First-principles data

Compound, Symmetry, Case, measured, Theory, Remark, Result
orthorhombic TaNb3As2P2, "Pmm2, orthorhombic", uniaxially strained by +2.4% along [001], -, r2SCAN, -, calculated band gap 0.0 eV
cubic Si3C5, "P-43m, cubic", -, -, GFN1-xTB (tight binding), -, GH 172.0 GPa; Young's modulus E in the Hill approximation 420.4 GPa; elastic stiffness c11 415.9 GPa; elastic stiffness c12 170.3 GPa; elastic stiffness c44 215.5 GPa; Poisson's ratio νH in the Hill approximation 0.222
tetragonal Na3AsTe4, "I-42m, tetragonal", at 3 gigapascals, -, LDA, -, density of electronic states g(E) within roughly 0.4 eV on either side of the Fermi level 0.351 states/eV per atom
tetragonal SrTiN2, "P4/nmm, tetragonal", at 20 gigapascals, -, PBEsol, -, atomic volume 13 Å3/atom
Al3Ga2P4As, R3m, -, -, GFN1-xTB (tight binding), -, atomic volume 22 Å3/atom
2H-aluminum nitride, -, uniaxially strained by -1.6% along [0001], -, LDA, -, "harmonic mean of the directional hole effective masses 0.695 mₑ; energy difference ΔE with respect to the unstrained lattice 2.718 meV atom⁻¹; σ (uniaxial, tension positive) -4.926 GPa"
CaSrSn2O6, P4/mmm, at 4 GPa, -, PBEsol, doubtful, harmonic mean of the directional hole effective masses 0.970 mₑ
Cu3Au-type Pt3Sn, -, (110) plane strained biaxially by -2.25%, -, PBE, -, calculated band gap 0.0 eV
Ta2O5, Pmmn, +3% biaxial strain in the (100) plane, "unstrained Ta2O5 (Amm2): band gap = 4.0 eV (powder, diffuse reflectance)", PW91, -, calculated minimum vertical band gap 2.949 eV
rhombohedral PbGe3SSe3, "R3m, rhombohedral", -, -, SevenNet-0 (machine-learned potential), doubtful: it relaxed to a cell whose proportions differ from the given one's by over 8%, lowest Γ-point phonon frequency excluding acoustic modes (imaginary reported as negative) 15.66 1/cm
tetragonal InAlO3, "I4/mcm, tetragonal", -, -, PBE, -, lowest Γ-point phonon frequency excluding acoustic modes (imaginary reported as negative) -262.6 1/cm
beta-NaFeO2-type zinc germanium nitride, -, (001) plane strained biaxially by +2%, -, PBE+D3, -, harmonic mean of the directional hole effective masses 0.396 mₑ; energy difference ΔE with respect to the unstrained lattice 10.23 meV atom⁻¹; average in-plane stress (tensile positive) 6.770 GPa
rhombohedral magnesium tin nitride, "R3m, rhombohedral", at the lattice parameters of MgGeN2, "unstrained MgSnN2 (alloy, Fm-3m): band gap = 2.3 eV", LDA, -, calculated minimum vertical band gap 0.609 eV
tetragonal Ba2ScBiO6, "P4/mmm, tetragonal", -, -, PBE, -, atomic volume 15 Å3/atom
orthorhombic Fe2CoNi, "Pmmm, orthorhombic", -, -, WC, -, net magnetization 1.8 μ_B/atom
rhombohedral AgAu3O2, "R-3m, rhombohedral", "(0001) in-plane biaxial strain of +1.5%, no out-of-plane cell relaxation", -, TPSS, -, electron effective mass 0.83 mₑ
iron(II) sulfide, -, freestanding sheet, -, PBEsol, without LO-TO splitting, ω_max(Γ) 425 1/cm
monoclinic Au3Ag2Sn, "C2/m, monoclinic", (001) plane strained biaxially by -1%, -, PBEsol, -, atomic volume 18 Å3/atom
monoclinic Al4P3As, "Pm, monoclinic", -, -, PBEsol, -, static dielectric constant ε0 11
hexagonal CoPd, "P-6m2, hexagonal", uniaxially strained by +0.75% along [0001], -, PBE, -, atomic volume 14 Å3/atom
orthorhombic CdHgZnS3, "Imm2, orthorhombic", -, -, LDA, -, enthalpy of formation -0.6 eV atom⁻¹
bunsenite (nickel oxide), -, (001) plane strained biaxially by -0.75%, -, LDA, not the ground state; doubtful, energy difference ΔE with respect to the unstrained lattice -1.078 meV atom⁻¹; average in-plane stress (tensile positive) -2.885 GPa
monoclinic HfW2TaSi4, "Pm, monoclinic", -, -, r2SCAN, -, D_calc 11.56 g cm⁻³; average nearest-neighbour interatomic distance 2.518 Å; a-axis lattice constant 6.088 Å; cell parameter along the b axis 4.056 Å; cell length c 9.768 Å; angle between the a and c axes of the conventional cell 90.93 °
rhombohedral YSc2Al2N5, "R3m, rhombohedral", -, -, PBE, doubtful: it includes the strain energy of another functional's geometry, enthalpy of formation -1.7 eV atom⁻¹